DFT (PBEsol) gives tetragonal GaAl2BN4 in I-42m (+0.8% biaxial strain in the (100) plane) a hole eff. mass (directional harmonic avg.) of 0.585 m_e, a shear modulus (VRH average) of 145.5 GPa, an E_VRH of 358.4 GPa, an elastic strain energy of 1.206 meV/atom and a direction-averaged in-plane stress σ_ip (positive for tension) of 2.786 GPa.
GW (G0W0@PBE) predicts that Al2PAs in P3m1 (+1.2% biaxial strain in the (11-20) plane) has a calculated E_g^dir of 2.585 eV.
GW (G0W0@PBE) gives trigonal Al3PAs2 in P3m1 (+2% biaxial strain in the (10-10) plane) a calculated band gap of 1.8 eV.
DFT (PBEsol) gives Ta2HfC3 in I4/mmm (on the lattice of Ta2NbC3) a (ρλ)_c of 8.629 10⁻¹⁶ Ω m².
r2SCAN meta-GGA predicts that tetragonal TaZr2TiN4 in P4/mmm has a formation energy from the elements of -1.7 eV per atom.
DFT (PBEsol) predicts that rhombohedral AlBAs2 in R3m (+0.8% biaxial strain in the (0001) plane) has a shear modulus (VRH average) of 58.50 GPa, an E_VRH of 143.1 GPa, a c11 of 157.9 GPa, a c12 of 39.19 GPa and a c13 of 42.30 GPa.
DFT (PBEsol) predicts that Ta2RhCu in I4/mmm has a bulk modulus B_0 of 227 GPa.
In experiments on CaIrSi3 (I4mm), a = 4.183, c = 9.873 Å (tetragonal, noncentrosymmetric CeRhSi3 type, 100 K, synchrotron powder XRD). DFT (PBEsol) predicts that tetragonal CaIrSi3 in I4mm has a density ρ of 6.150 g cm⁻³, an average nearest-neighbor distance of 2.494 Å, a lattice constant a of 4.168 Å, a lattice parameter c of 9.842 Å and a ⟨d⟩ from the Ca site to its 17 NNs of 3.219 Å.
GLLB-SC predicts that trigonal ordered In0.5Ga0.5N in P3m1 (-1.2% biaxial strain in the (0001) plane) has a hole eff. mass (directional harmonic avg.) of 0.301 m_e.
Experimentally, unstrained Li (Im-3m) has a plasma energy of 6.4 eV (by fitting optical data). DFT (PBEsol) predicts that bcc metallic lithium (+1.6% biaxial strain in the (001) plane, other dimensions held) has a DOS near E_F (about ±0.2 eV) of 0.484 states/eV per atom, a mean magnitude of the group velocity on the Fermi surface of 8.394 10⁵ m/s, a direction-averaged Drude plasma frequency of 6.648 eV, an in-plane Drude plasma frequency of 6.644 eV, an intraband plasma frequency ω_p (E ∥ c) of 6.655 eV and a (ρλ)_avg over directions of 9.619 10⁻¹⁶ Ω m².
WC predicts that tetragonal CuAl4 in I4/mmm has a DOS near E_F (about ±0.2 eV) of 0.346 states/eV per atom.
Measurements on MoC (hexagonal) find a resistivity of 50 μΩ cm. Measurements on MoC (phase not stated) find a resistivity of 49 μΩ cm (293 K) and an electron–phonon coupling constant of 0.67. r2SCAN meta-GGA gives WC-type molybdenum monocarbide a phonon-induced electrical resistivity parallel to the basal plane at 300 K of 7.846 μΩ·cm, a phonon contribution to the c-axis resistivity at 300 K of 10.09 μΩ·cm, an electron-phonon coupling constant λ of 0.182 and an electronic mean free path ℓ at 300 K of 22.63 nm.